CoSrO6Br (P312), under uniaxial strain of +1% in the [0001] direction, other dimensions fixed by GLLB-SC → computed E_gap 2.21 eV
Mg4SbPN6 (Cm) by r²SCAN (remark: without LO-TO splitting) → highest phonon wavenumber at q = 0 (without LO–TO splitting) 941 cm⁻¹
SrPd2SiP (I4mm) by SevenNet-0 (machine-learned potential) → atomic volume 18.3 Å³ per atom
Ga3InAs2Sb2 (R3m), +3% equibiaxial strain in (11-20) by PET-OMat-S (machine-learned potential) → atomic volume 29.6 Å³ per atom
lithium cadmium tin sulfide (Li2CdSnS4) (I-42m), +1.5% equibiaxial strain in (001) by GGA-PBEsol → energy relative to the unstrained structure 1.616 meV atom⁻¹, average in-plane stress (σxx + σyy)/2 (tensile > 0) 0.766 GPa
SrCO3 (R3m), -0.75% [0001] uniaxial strain by LDA → atomic volume 11.9 Å³ per atom [experimental value: unstrained SrCO3 (Pnma): volume 12.95 Å³/atom (diffraction)]
SrMnRhAs2 (F222) by LDA → magnetic moment per atom 0.00 μB/atom
Li8Po3Te (Pm-3m) by PET-MAD-S 1.6 (machine-learned potential) → enthalpy of formation -1.05 eV atom⁻¹
MgLa2ZrO6 (C2/m) by HSE → computed E_gap 5.75 eV
Sc3Ir2In (P4/mmm) by LAK → enthalpy of formation -0.98 eV atom⁻¹
intermetallic CrIr3 (P2/m) by r²SCAN (remark: not the ground state) → mean distance d_avg of the 12 nearest atoms from the Cr site 2.699 Å
barium silicide (BaSi2) (P6/mmm), under uniaxial strain of +1% in the [11-20] direction, other dimensions fixed by AM05 → electronic density of states near the Fermi level (within about 0.2 eV) 0.594 states/eV per atom, mean magnitude of the group velocity on the Fermi surface 5.492 10⁵ m/s, energy relative to the unstrained structure 0.675 meV atom⁻¹, σ_uniaxial (tensile > 0) 0.683 GPa